Computed values

Crystal & Symmetry & Theory & Remark & Mean atomic volume [Å3/atom] & experimental value \\
\hline
cubic zinc(II) sulfide & - & GGA-PBEsol & - & 19.2 & volume 19.09 Å³/atom (diffraction) \\
In2B3N5 & Imm2 & GGA-PBEsol & - & 8.9 & - \\
ThS3 & #11 & r2SCAN+D3(BJ) & - & 25.6 & - \\
ScSbSe2Te & #160 & PBE+D3(BJ) & - & 26.2 & - \\
Hf2ZrWC4 & C2/m & PET-MAD-S 1.6 (machine-learned potential) & - & 12.0 & - \\
cadmium diphosphide & #98 & PBE+D3 & - & 22.4 & CdP2 (Pna21): volume 23.07 Å³/atom (diffraction) \\
magnesium stannide & #189 & PET-MAD-S 1.6 (machine-learned potential) & - & 23.0 & Mg2Sn (Fm-3m): volume 25.80 Å³/atom (diffraction) \\
ordered Si0.875Ge0.125 & #215 & GGA-PBE & - & 20.9 & - \\
BaMoAs2O8 & #12 & PW91 & - & 15.6 & - \\
scandium(III) oxide & #12 & GGA-PBEsol & - & 11.9 & Sc2O3 (Ia-3): volume 11.96 Å³/atom (diffraction) \\
TiVSi2 & #25 & GGA-PBEsol & - & 13.7 & - \\
LiBeIrCu & #216 & GGA-PBEsol & - & 10.7 & - \\
SnAu2Ag4In5 & #8 & PET-MAD-S 1.6 (machine-learned potential) & doubtful: it relaxed to a cell whose proportions differ from the given one's by over 8% & 21.7 & - \\
Zn6SeSTe4 & #21 & GGA-PBE & - & 26.8 & - \\
InTe & R3m & PBE+D3(BJ) & - & 35.2 & InTe (Fm-3m): volume 29.22 Å³/atom (diffraction) \\
Cd5HgS3Se3 & #6 & Stillinger-Weber (force field) & - & 26.3 & - \\
YRuBi & F-43m & GGA-PBE & - & 24.6 & - \\
Cs3CdPb2F9 & #164 & PET-MAD-S 1.6+D3(BJ) (machine-learned potential) & - & 20.6 & - \\
NaZnAs & #129 & PET-OMAD-S+D3(BJ) (machine-learned potential) & - & 18.8 & - \\
Sn3PbSe3S & #123 & GGA-PBEsol & - & 26.2 & - \\
FeTi & Pm-3m & PET-OMat-S (machine-learned potential) & - & 12.9 & volume 13.18 Å³/atom (diffraction) \\
face-centered cubic technetium & - & rSCAN & - & 14.2 & Tc (P63/mmc): volume 14.30 Å³/atom (diffraction) \\
WMoSi4 & P-1 & GGA-PBE & - & 13.6 & - \\
In2NP & #156 & PET-MAD-S 1.6 (machine-learned potential) & - & 20.3 & - \\
cubic CsHgCl3 & Pm-3m & GGA-PBEsol & doubtful & 29.4 & volume 32.20 Å³/atom (diffraction) \\
Li4H8O4I2BrCl & #6 & GGA-PBEsol & - & 13.3 & - \\
Ti2SnN3Br & P4/mmm & PET-OMat-S (machine-learned potential) & - & 13.4 & - \\
vacancy-ordered double perovskite rubidium hexachlorostannate & #225 & r²SCAN & - & 29.1 & volume 28.94 Å³/atom (diffraction) \\
ordered InAs0.8Sb0.2 & #119 & MACE-MPA-0 (machine-learned potential) & - & 31.0 & - \\
Fe2Co & Fmmm & MEAM (force field) & - & 11.5 & - \\
CaGaGeH & #156 & r²SCAN & - & 17.5 & volume 17.90 Å³/atom (diffraction) \\
ordered Al0.75Ga0.25As & #215 & GGA-PBEsol & - & 22.9 & - \\